{"compound": "pyrochlore Lu2V2O7", "method": "HSE06", "theoretical lowest direct bandgap [eV]": 2.41, "crystallographic density D_x [g/cm³]": 7.74, "formation energy with respect to competing phases [meV atom⁻¹]": 41}
{"compound": "double perovskite Ca2InTaO6", "method": "HSE06", "theoretical lowest direct bandgap [eV]": 5.85}
{"compound": "Ca2CeO4", "space_group": "Pbam", "method": "HSE06", "theoretical lowest direct bandgap [eV]": 4.17}
{"compound": "delafossite CuAlO2", "space_group": "R-3m", "method": "r2SCAN", "theoretical lowest direct bandgap [eV]": 2.85}
{"compound": "CuInTeS", "space_group": "I212121", "method": "HSE06", "theoretical lowest direct bandgap [eV]": 0.79}
{"compound": "InSbTe3", "space_group": "R3m", "method": "r2SCANh", "theoretical lowest direct bandgap [eV]": 1.18, "crystallographic density D_x [g/cm³]": 6.18, "formation energy with respect to competing phases [meV atom⁻¹]": 38}
{"compound": "CuRuO4", "space_group": "Pnc2", "method": "HSE06", "theoretical lowest direct bandgap [eV]": 1.22, "crystallographic density D_x [g/cm³]": 6.39, "formation energy with respect to competing phases [meV atom⁻¹]": 191}
{"compound": "alpha-PbO2-type SnO2", "space_group": "Pbcn", "experiment": "SnO2 (Pbcn): band gap 3.74 eV (film, optical transmission)", "method": "r2SCAN", "theoretical lowest direct bandgap [eV]": 2.08}
{"compound": "Cd3BeTe4", "space_group": "P-43m", "method": "HSE06", "theoretical lowest direct bandgap [eV]": 2.09, "theoretical band gap with SOC [eV]": 1.79}
{"compound": "AgZnInTe3", "space_group": "Cm", "method": "HSE06", "theoretical lowest direct bandgap [eV]": 0.97, "crystallographic density D_x [g/cm³]": 5.73, "formation energy with respect to competing phases [meV atom⁻¹]": 15}
{"compound": "Mg2ZnO3", "space_group": "P-3m1", "method": "HSE06", "theoretical lowest direct bandgap [eV]": 5.08}
{"compound": "Zn3InAlSe6", "space_group": "R3", "method": "HSE06", "theoretical lowest direct bandgap [eV]": 2.35, "theoretical band gap with SOC [eV]": 2.26}
{"compound": "CdAl2O4", "space_group": "R-3", "method": "r2SCAN0", "theoretical lowest direct bandgap [eV]": 5.70, "crystallographic density D_x [g/cm³]": 4.16, "formation energy with respect to competing phases [meV atom⁻¹]": 11}
{"compound": "InAlN2", "space_group": "Pna21", "experiment": "Al0.5In0.5N (alloy, wurtzite, P63mc): optical gap 2.56 eV (film, sputtered on sapphire, degenerate n-type 10^20-10^21 cm-3, Burstein-Moss shifted)", "method": "r2SCAN", "theoretical lowest direct bandgap [eV]": 2.07}
{"compound": "Ba4Ti3O10", "space_group": "Fmm2", "method": "HSE06", "theoretical lowest direct bandgap [eV]": 4.12}
{"compound": "RbAlTi3O8", "space_group": "Cm", "method": "HSE06", "theoretical lowest direct bandgap [eV]": 4.29}
{"compound": "chalcopyrite CuInS2", "space_group": "I-42d", "experiment": "band gap 1.5 eV (chalcopyrite)", "method": "HSE06", "theoretical lowest direct bandgap [eV]": 1.20}
{"compound": "CuInSeS", "space_group": "I212121", "experiment": "CuInSeS (alloy, I-42d): band gap 1.2 eV", "method": "r2SCAN", "theoretical lowest direct bandgap [eV]": 0.20}
{"compound": "Ba3Al2Sb4", "space_group": "Pnma", "method": "HSEsol", "theoretical lowest direct bandgap [eV]": 1.13, "theoretical band gap with SOC [eV]": 0.82, "crystallographic density D_x [g/cm³]": 5.20, "formation energy with respect to competing phases [meV atom⁻¹]": 2}
{"compound": "RbPd3O6", "space_group": "C2/m", "method": "HSE06", "theoretical lowest direct bandgap [eV]": 1.98, "theoretical band gap with SOC [eV]": 1.89}
{"compound": "Cu3PSe4", "space_group": "Pmn21", "experiment": "band gap 1.4 eV (powder, 295 K, diffuse reflectance)", "method": "HSE06", "theoretical lowest direct bandgap [eV]": 1.07}
{"compound": "Ga5SnSb3Te", "space_group": "P1", "method": "HSE06", "theoretical lowest direct bandgap [eV]": 0.76}
{"compound": "Bi2O2(C4O4)", "space_group": "C2/m", "method": "HSE06", "theoretical lowest direct bandgap [eV]": 3.81}
{"compound": "NdScSe3", "space_group": "Pnma", "method": "HSE06", "remark": "4f levels left out", "theoretical lowest direct bandgap [eV]": 0.87}
{"compound": "ottemannite Sn2S3", "space_group": "Pnma", "experiment": "band gap 1.09 eV", "method": "HSE06", "theoretical lowest direct bandgap [eV]": 1.31, "theoretical band gap with SOC [eV]": 1.24}
{"compound": "Sr2MnAs2", "space_group": "Ibam", "method": "HSE06", "theoretical lowest direct bandgap [eV]": 1.82, "theoretical band gap with SOC [eV]": 1.74}
{"compound": "ferrous pseudobrookite (FeTi2O5)", "method": "r2SCAN+U", "theoretical lowest direct bandgap [eV]": 1.50}
{"compound": "K2BeSe2", "space_group": "Ibam", "method": "HSE06", "theoretical lowest direct bandgap [eV]": 3.88}
{"compound": "Mg4Se3S", "space_group": "R3m", "method": "HSE06", "theoretical lowest direct bandgap [eV]": 3.69}
{"compound": "Mg2NbN3", "space_group": "C2/m", "method": "HSE06", "theoretical lowest direct bandgap [eV]": 2.23, "theoretical band gap with SOC [eV]": 1.82, "crystallographic density D_x [g/cm³]": 4.92, "formation energy with respect to competing phases [meV atom⁻¹]": 18}
{"compound": "BaSi7P10", "space_group": "P1", "method": "HSE06", "theoretical lowest direct bandgap [eV]": 1.44}
{"compound": "CdBe2Se3", "space_group": "Fdd2", "method": "HSE06", "theoretical lowest direct bandgap [eV]": 3.38}